Computed values

When unstrained MgSe (zincblende, F-43m) is measured, the band gap is 4.0 eV. Calculations on B3 magnesium selenide (biaxially strained by -1.2% in the (111) plane) with DD-r²SCANH yield a theoretical band gap of 4.60 eV. With GW (G0W0 from r²SCAN), we obtain for YCuSeTe (space group R-3m) a theoretical band gap of 1.82 eV. Calculations on Cu4Ni2Y (space group I4/mmm, tetragonal) with HISS yield a theoretical band gap of 0.00 eV. Calculations on NbB4 (space group C2/m, monoclinic) with HSE06 hybrid DFT yield a theoretical band gap of 0.00 eV. Calculations on PdRuHf2 (space group P4/mmm, tetragonal) with r2SCAN meta-GGA yield a theoretical band gap of 0.00 eV. Calculations on Cs3RbTe2 (space group P-4m2) with HSE06 hybrid DFT yield a theoretical band gap of 2.51 eV. As measured, unstrained MgTe (F-43m) has a band gap of 3.6 eV. Calculations on magnesium telluride (MgTe) (space group F-43m, cubic) (biaxially strained by +2.4% in the (001) plane) with r2SCAN meta-GGA yield a theoretical band gap of 2.92 eV. Calculations on Mg4PdTl (space group I422) with HSE06 hybrid DFT yield a theoretical band gap of 0.00 eV. Experiment gives Mg0.5Zn0.5O (alloy) a band gap of 4.5 eV (film). Calculations on ZnMgO2 (space group P-4m2, tetragonal) (at 4.5 GPa) with DSH yield a theoretical band gap of 5.24 eV. With DFT (PBEsol), we obtain for Sr4N2ClI (space group R-3m, rhombohedral) a theoretical band gap of 1.82 eV. Calculations on GaB2P2Sb (space group P3m1) with revTPSS (remark: doubtful: the gap is so narrow that the bands may be crossed or inverted) yield a theoretical band gap of 0.13 eV. Calculations on PtSnS2Se2 (space group Imm2, orthorhombic) with evGW@r²SCAN yield a theoretical band gap of 1.41 eV.